Ga1 In3 P4 (space group P4̄3m), biaxially strained by -2% in the (001) plane | DFT (PBEsol) | hole mass (harmonic mean over directions): 0.156 m_e | energy relative to the unstrained cell: 6.231 meV/atom | mean in-plane stress, positive in tension: -2.101 GPa
Pd7AuIn4 (space group P-6m2), at 8 GPa | DFT (PBEsol) | lattice constant a: 4.463 Å | lattice constant c: 11.02 Å | density: 12.24 g/cm³ | mean distance to the nearest neighbour: 2.632 Å | mean distance from the Pd site to its first shell of neighbours: 2.858 Å
CdZnSe2 (space group R3m), +2% biaxial strain in the (0001) plane, other dimensions held | vdW-DF-cx | energy relative to the unstrained cell: 8.270 meV/atom | mean in-plane stress, positive in tension: 2.443 GPa
Mo7 W1 (space group P2/m), biaxially strained by -2.4% in the (100) plane | DFT-LDA | longest distance from W to its first shell of neighbours: 2.773 Å | strain normal to the (100) plane: 2.683 %
Mo9PtNiCu (space group P4mm) | DFT (PBE) | density of states within about 0.4 eV of the Fermi level: 0.761 states/eV per atom
Li6O2ClBr (space group P4/mmm), +1% biaxial strain in the (001) plane | DFT (PBEsol) (remark: without LO-TO splitting) | highest zone-center phonon: 582 cm⁻¹
Pd2 Se3 Te1 (space group Pc), biaxially strained by -3% in the (001) plane | rev-vdW-DF2 | density of states within about 0.4 eV of the Fermi level: 0.507 states/eV per atom | energy relative to the unstrained cell: 7.198 meV/atom
C2 Ca3 Hf3 Si2 (space group P4̄m2) | PET-MAD-S 1.6 (machine-learned potential) | bulk modulus: 97 GPa
NiAs2O6 (space group P-31m) | HSE06 hybrid DFT | largest spin moment on one atom: 1.769 μB; vs experimental value: ordered moment = 2.11 μB (for Ni, neutron powder diffraction)
magnesium metagermanate (MgGeO₃) (space group Cm), +0.5% [100] uniaxial strain | r2SCAN meta-GGA | electron effective mass: 0.30 electron masses
Ag2 Cu1 Sn1 (space group P2₁/m), biaxially strained by +3% in the (001) plane | DFT (PBE) | density of states within about 0.2 eV of the Fermi level: 0.258 states/eV per atom
SiGe2N4 (space group P21/m), +3% shear strain between [001] and [010] | DFT (PBE) | electron effective mass: 0.33 electron masses
Al4P3Sb (space group Cm), +3.6% shear strain between [010] and [001] | r2SCAN meta-GGA | electron effective mass: 0.33 electron masses
PbGe2Se3 (space group P-3m1) | DFT (PBE) (remark: without LO-TO splitting) | highest zone-center phonon: 175 cm⁻¹
Hg1 Te4 Zn3 (space group Amm2), -2% [010] uniaxial strain | DFT (PBEsol) | hole mass (harmonic mean over directions): 0.119 m_e | energy relative to the unstrained cell: 2.257 meV/atom | uniaxial stress, positive in tension: -1.188 GPa
As2 In4 N1 P1 (space group R3m), -1.5% [0001] uniaxial strain | DFT (PBE) | volume: 25.1 Å³ per atom